Calculated properties

Al₂AsSb (space group P3m1, no. 156) | PBEsol | a: 4.176 Å | lattice constant c: 6.889 Å | ρ_calc: 4.000 g/cm3 | nearest-neighbor distance averaged over all atoms: 2.520 Å | shortest bond length from Sb to its first coordination sphere: 2.613 Å | maximum distance from Sb to its first-shell neighbors: 2.669 Å
In₃GaAsSb₃ (space group Cm, no. 8), under uniaxial strain of +0.75% in the [100] direction | PBEsol | a: 14.85 Å | lattice constant b: 4.459 Å | lattice constant c: 7.734 Å | ρ_calc: 5.629 g/cm3 | nearest-neighbor distance averaged over all atoms: 2.653 Å | shortest bond length from In to its first coordination sphere: 2.654 Å
Na₉Ga₄ (space group Cmcm, no. 63), 1 GPa | r2SCAN | a: 5.251 Å | lattice constant b: 9.099 Å | lattice constant c: 26.67 Å | ρ_calc: 2.532 g/cm3 | nearest-neighbor distance averaged over all atoms: 2.849 Å | shortest bond length from Na to its first coordination sphere: 2.962 Å
Pd₄Se₃S₅ (space group R3, no. 146), -0.8% (0001) biaxial strain | r2SCAN | a: 8.506 Å | lattice constant c: 10.52 Å | ρ_calc: 6.221 g/cm3 | nearest-neighbor distance averaged over all atoms: 2.274 Å | shortest bond length from Se to its first coordination sphere: 2.208 Å | maximum distance from Se to its first-shell neighbors: 2.208 Å
Al2Cu (space group I4/mmm), at 9 GPa | PBEsol | a: 2.698 Å | lattice constant c: 10.94 Å | ρ_calc: 4.901 g/cm3 | nearest-neighbor distance averaged over all atoms: 2.555 Å | shortest Cu nearest-neighbor distance: 2.555 Å [observed: Al2Cu (C16, I4/mcm) at ambient pressure: density = 4.357 g/cm³]
HfSnSe₄ (space group P4̄m2, no. 115), 0.5 GPa | PBEsol | a: 4.545 Å | lattice constant c: 7.006 Å | ρ_calc: 7.035 g/cm3 | nearest-neighbor distance averaged over all atoms: 2.643 Å | shortest bond length from Hf to its first coordination sphere: 2.591 Å | maximum distance from Hf to its first-shell neighbors: 2.591 Å
WMo₃S₈ (space group Imm2, no. 44), under uniaxial strain of -1.5% in the [100] direction | PBE+D3(BJ) | a: 3.103 Å | lattice constant b: 24.21 Å | lattice constant c: 5.474 Å | ρ_calc: 5.881 g/cm3 | nearest-neighbor distance averaged over all atoms: 2.393 Å | shortest bond length from S to its first coordination sphere: 2.391 Å
chalcopyrite CuGaSe₂, +3% (001) biaxial strain | PBE | a: 5.842 Å | lattice constant c: 10.87 Å | ρ_calc: 5.212 g/cm3 | nearest-neighbor distance averaged over all atoms: 2.466 Å | shortest bond length from Ga to its first coordination sphere: 2.487 Å | maximum distance from Ga to its first-shell neighbors: 2.487 Å [observed: unstrained CuGaSe2 (I-42d): a = 5.618 Å; unstrained CuGaSe2 (chalcopyrite, I-42d): density = 5.56 g/cm³]
H₄MnO₂Br₂ (space group C2/m, no. 12) | r2SCAN (remark: not the ground state) | a: 7.773 Å | lattice constant b: 8.879 Å | lattice constant c: 3.887 Å | ρ_calc: 3.146 g/cm3 | nearest-neighbor distance averaged over all atoms: 1.411 Å | conventional unit-cell parameter β: 99.24 ° [observed: density = 3.102 g/cm³ (single crystal, 298 K, X-ray density, X-ray Weissenberg)]
In₂Ga₂P₃As (space group R3m, no. 160) | r2SCAN | a: 4.046 Å | lattice constant c: 39.94 Å | ρ_calc: 4.724 g/cm3 | nearest-neighbor distance averaged over all atoms: 2.453 Å
rock-salt RbBr (space group Fm-3m), at 1 GPa | r2SCAN | a: 6.788 Å | ρ_calc: 3.512 g/cm3 | nearest-neighbor distance averaged over all atoms: 3.394 Å | shortest bond length from Br to its first coordination sphere: 3.394 Å | maximum distance from Br to its first-shell neighbors: 3.394 Å | ΔV/V: -5.884 % [observed: RbBr (Fm-3m) at ambient pressure: density = 3.36 g/cm³; RbBr (fcc, Fm-3m) at ambient pressure: a = 6.889 Å (298 K)]
Sc₃Al₂N₅ (space group R3̄m, no. 166), +1.2% (0001) biaxial strain | PBEsol | a: 3.095 Å | lattice constant c: 36.93 Å | ρ_calc: 4.209 g/cm3 | nearest-neighbor distance averaged over all atoms: 2.151 Å | shortest bond length from Sc to its first coordination sphere: 2.208 Å | maximum distance from Sc to its first-shell neighbors: 2.212 Å